{"formula": "cubic NaTaO3", "sg": "Pm-3m", "xc": "PBEsol", "calculated minimum direct energy gap [eV]": 3.013, "experimental value": "NaTaO3 (orthorhombic, Pnma): band gap = 4.1 eV (direct)"}
{"formula": "GaAl5Sb5As", "sg": "Cm", "xc": "HSE06", "calculated minimum direct energy gap [eV]": 1.500, "mh* (harmonic average over directions) [m_0]": 0.185}
{"formula": "MgV2O6", "sg": "Amm2", "xc": "HSE06", "calculated minimum direct energy gap [eV]": 3.771}
{"formula": "gallium nitride", "sg": "R3m", "case": "+1.6% biaxial strain in the (0001) plane, other dimensions held", "xc": "DD-PBE0", "calculated minimum direct energy gap [eV]": 2.894, "experimental value": "unstrained GaN (2H, P63mc): band gap = 3.4 eV"}
{"formula": "LT-TiPtGe", "case": "+3% biaxial strain in the (110) plane, other dimensions held", "xc": "DSH+SOC", "calculated minimum direct energy gap [eV]": 2.080}
{"formula": "MgZn3O4", "sg": "P-43m", "xc": "r2SCAN", "calculated minimum direct energy gap [eV]": 1.832, "experimental value": "MgZn3O4 (alloy, P63mc): band gap = 3.83 eV (film, optical absorption)"}
{"formula": "rock-salt barium oxide", "case": "at 8 GPa", "xc": "PBEsol", "calculated minimum direct energy gap [eV]": 1.467, "experimental value": "BaO (NaCl type, Fm-3m) at ambient pressure: smallest direct gap = 3.98 eV (single crystal, 2 K, direct gap at X point)"}
{"formula": "beryllium sulfide", "sg": "P4_2/mnm", "xc": "HSE06", "calculated minimum direct energy gap [eV]": 4.958}